## LiAuSe (Cmcm)
hybrid DFT (HSE06) results
calculated band gap: 1.71 eV

## C17H15PO4 (P1)
HSE06+D3(BJ) results
calculated band gap: 3.88 eV

## CV2 (P-3m1), uniaxially strained by -2.4% along [0001]
HISS results
calculated band gap: 0.00 eV
expt.: unstrained VC0.5 (alloy, orthorhombic, Pbcn): band gap = 0 eV (a metal, no gap)

## In2MgSe2Te2 (C2)
evGW0@r2SCAN results
calculated band gap: 2.32 eV

## trüstedtite (trinickel tetraselenide), biaxial ε∥ = +0.5%, (001) plane
hybrid DFT (HSE06) results
calculated band gap: 0.00 eV
expt.: unstrained Ni3Se4 (C2/m): band gap = 0 eV (metallic, no gap)

## Ir-Ni compound Ir2Ni (Pnma)
DFT (r2SCAN) results
calculated band gap: 0.00 eV

## rubidium gold selenide (RbAuSe) (Cmcm), biaxial ε∥ = -1%, (001) plane
DFT-LDA results
calculated band gap: 1.58 eV

## Zr2MnIr2CuAl2 (Fmm2), +2.25% biaxial strain in the (100) plane
DFT (r2SCAN) results
calculated band gap: 0.00 eV

## Ni12AlSi3 (P4/mmm)
DFT-LDA results
calculated band gap: 0.00 eV

## C2H6O2S (Cmcm)
rVV10 results
calculated band gap: 5.97 eV

## K3SeTaTe3 (R3m), uniaxially strained by +0.5% along [0001]
hybrid DFT (HSE06) results
calculated band gap: 2.06 eV

## CoPtO4 (I41md), spins alternating (001) planes
DFT (PBEsol) results
calculated band gap: 0.00 eV

## Rh2Al3 (Fddd)
OFR2 results
calculated band gap: 0.00 eV

## rhombohedral BiFeO3 (R3c), +5.4% shear strain between [1-100] and [11-20]
hybrid DFT (HSE06) results
calculated band gap: 3.47 eV

## Ca-Ag-Al compound Ca2Ag5Al2 (P4/mmm)
hybrid DFT (HSE06) results
calculated band gap: 0.00 eV

## rhombohedral dibismuth triselenide
PBEsol+D3(BJ) results
calculated band gap: 0.38 eV
expt.: band gap = 0.22 eV (rhombohedral tetradymite, 10 K, luminescence)